DFT results

We ran r2SCAN+rVV10 on Li2NaP (Fm-3m, no. 225) and found that its magnetic moment is 0.0 μB/atom. When Au3Hg (Pm-3m) is calculated with DFT (PBEsol), the formation energy is 0.0 eV/atom. As measured, Au3Hg (phase not stated) has a formation enthalpy of -0.0065 eV/atom. We ran DFT (r2SCAN) on the GaInPt (211) surface (F-43m, no. 216) and found that its surface energy is 1.1 J/m2. When Mo2Zr2Hf4ON (I4/mmm, no. 139) is calculated with DFT (r2SCAN), the shear modulus is 77 GPa and the Young's modulus is 201 GPa. When the MgDyB4 (010) surface (Cmmm, no. 65) is calculated with DFT (r2SCAN), the work function is 3.0 eV. We ran r2SCAN+U on WFeBa2O6 (I4/mmm, no. 139) and found that its volume is 14 Å³/atom. As measured, it has a volume of 13.38 Å³/atom (diffraction). When Ti3MoC4 (R-3m) is calculated with DFT (r2SCAN), the formation energy is -0.8 eV/atom. We ran r2SCAN+rVV10 on SnMgLi2Te4 (I-4, no. 82) and found that its shear modulus is 10 GPa and its Young's modulus is 28 GPa. When ZnSiTeO6 (P42nm, no. 102) is calculated with DFT (r2SCAN), the density is 5.98 g/cm³, the energy above competing phases is 104 meV/atom and the cohesive energy is 4.56 eV/atom. When the InCd (11-20) surface (P63/mmc, no. 194) is calculated with r2SCAN+rVV10, the work function is 3.9 eV. When SbTe (R-3m, no. 166) is calculated with r2SCAN+D4, the volume is 31 Å³/atom. We ran DFT (r2SCAN) on Au3AgRb3 (Imm2, no. 44) and found that its least plasma energy over polarisations is 0.95 eV, its ratio of the second-greatest to the greatest of the three principal plasma energies is 0.49, its share of sunlight that a flat surface absorbs is 66 %, its plasmonic quality −ε1/ε2 at 1064 nm is 0.00, its reflectance at 1064 nm is 17 % and its contrast of the reflectance between polarisations at 1064 nm is 23 points.